Calculated properties

Calculations on tetragonal In5PAs4 [I-4] with DFT-PBEsol yield an E_f of -0.20 eV per atom.

With DFT-r2SCAN, we obtain for melilite-type Ba2ZnGe2O7 an E_f of -2.42 eV per atom.

Calculations on a (111)-oriented surface of cubic NiTi2 [Fm-3m] (10.1 Å thick film) with DFT-PBEsol (remark: doubtful: it includes the strain energy of another functional's geometry) yield a surface energy per unit area of 1.62 J m-2.

Calculations on a (110)-oriented surface of Heusler Ni2MnSn [Fm-3m] (8.6 Å thick film) with DFT-PBE yield a surface energy per unit area of 1.22 J m-2.

With PBE+D4, we obtain for the (11-20) surface of Li4SSe [R-3m] (8.3 Å film) a conduction band minimum below the vacuum level of 2.06 eV.

Calculations on a (110)-oriented surface of eta-AuSn4 [Ccce] (5.7 Å thick film) with DFT-r2SCAN yield a ⟨d_NN⟩ of 2.780 Å, a separation of the film's two opposite outermost atomic planes of 4.598 Å and a smallest interatomic separation of 2.755 Å.

Calculations on cubic CaCl2 (calcium chloride) [Fm-3m] with DFT-PBEsol yield a V/N of 24.3 Å³/atom. Experimentally, CaCl2 (Pnnm) has a volume of 28.09 Å³/atom (diffraction).

Calculations on a gallium-for-hafnium substitution in trigonal HfSSe [P3m1] (biaxial ε_∥ = +1% on (0001), 11.1% Ga) with DFT-r2SCAN yield a theoretical maximum bandgap in the neighbourhood of the Fermi energy of 0.687 eV and a theoretical energy gap between occupied and unoccupied states of 0.000 eV.

With HSE06@PBE, we obtain for the (110) surface of NbNO [I41md] (7.0 Å film) a theoretical minimum direct energy gap of 3.337 eV. Experimentally, NbNO (P21/c) has a band gap of 2.1 eV (film).

With DFT-PBE, we obtain for a germanium-for-arsenic substitution in tetragonal Li2Mg3As2S [P4/mmm] (1 in every 8 substituted) a density of states N(E) averaged over approximately E_F ± 0.4 eV of 0.213 states/eV per atom.

With DFT-PBEsol, we obtain for orthorhombic HfTiSi4 [Amm2] a V/N of 14.9 Å³/atom.

With rev-vdW-DF2, we obtain for a lead-for-bismuth substitution (next to 6 Se) in laitakarite (Bi4Se3) [R-3m] (doped with 25% lead) (remark: doubtful) a change in average atomic volume of -1.603 %.